According to DFT-r2SCAN, YRhIn5 (P4/mmm) has an average volume per atom of 22.8 Å³ per atom.
According to DFT-r2SCAN, the Sc-Ti-Au-Al compound ScTiAu₄Al₂ (P4/mmm, tetragonal) has an average volume per atom of 17.0 Å³ per atom.
At the DFT-r2SCAN level, Na₃GaNp₃S₈ (sodium gallium neptunium sulfide) (R3̄m, rhombohedral) shows an average volume per atom of 24.2 Å³ per atom.
According to DFT-r2SCAN, Sc4PdGaAl2 (R-3m) has an average volume per atom of 18.9 Å³ per atom.
At the DFT-r2SCAN level, K2AmP4O12 (I-4) shows an average volume per atom of 14.8 Å³ per atom.
According to DFT-r2SCAN, the Mg-Au-Bi compound Mg₅Au₂Bi₂ (Cmce, orthorhombic) has an average volume per atom of 22.9 Å³ per atom.
At the DFT-r2SCAN level, Y₃MgSc₃S₈ (yttrium magnesium scandium sulfide) (R3̄m, rhombohedral) shows an average volume per atom of 20.4 Å³ per atom.
At the DFT-r2SCAN level, Cu₂BiYO₂S₂ (P4mm, tetragonal) shows an average volume per atom of 15.6 Å³ per atom.
According to DFT-r2SCAN, the Ba-Mg-Pd-Ag compound BaMgPdAg (R3m, rhombohedral) has an average volume per atom of 26.8 Å³ per atom.
At the DFT-r2SCAN level, Li₁₄Mn₂Se₉ (lithium manganese selenide) (P3̄, trigonal) shows an average volume per atom of 19.6 Å³ per atom.
According to DFT-r2SCAN, the Mn-Fe-Rh compound Mn₃FeRh₄ (Pmmm, orthorhombic) has an average volume per atom of 13.9 Å³ per atom.
According to r2SCAN+rVV10, ordered Ca₄Sb₂.₅P₀.₅ (I4̄, tetragonal) has an average volume per atom of 28.8 Å³ per atom.
At the DFT-r2SCAN level, GdMnGe (Pnma) shows an average volume per atom of 20.4 Å³ per atom. When it is measured, the volume is 20.21 Å³/atom (diffraction).
According to DFT-r2SCAN, Ni3Pt3Al2 (Pmmm) has an average volume per atom of 13.0 Å³ per atom.
At the DFT-r2SCAN level, Na₅CoH₈ (sodium cobalt hydride) (Cmmm, orthorhombic) shows an average volume per atom of 12.9 Å³ per atom.
At the DFT-r2SCAN level, the Fe-Ni compound FeNi (P6̄m2, hexagonal) shows an average volume per atom of 11.1 Å³ per atom. Experimentally, FeNi (P4/mmm) has a volume of 11.49 Å³/atom (diffraction).